Simulation summary

elemental bismuth-I | r²SCAN+D3 | lattice parameter along the a axis: 4.515 angstrom | lattice parameter c: 12.082 angstrom [experiment: a = 4.546, c = 11.862 Å (hexagonal axes, 298 K, asymmetric X-ray film method)]
Pb₇Bi₄Se₁₃ in C2/m, No. 12 | MS2 | lattice parameter along the a axis: 14.052 angstrom | unit-cell parameter b: 4.215 angstrom | lattice parameter c: 23.658 angstrom | unit-cell angle β: 96.74 degrees [experiment: a = 13.991, b = 4.262, c = 23.432 Å (300 K, on the paper's own axes)]
B2 caesium bromide | r²SCAN | lattice parameter along the a axis: 4.330 angstrom [experiment: a = 4.29 Å (CsCl type (B2), 298 K)]
wulfenite (PbMoO4) in I41/a | revTPSS | lattice parameter along the a axis: 5.463 angstrom | lattice parameter c: 12.062 angstrom [experiment: a = 5.434, c = 12.107 Å (diffraction)]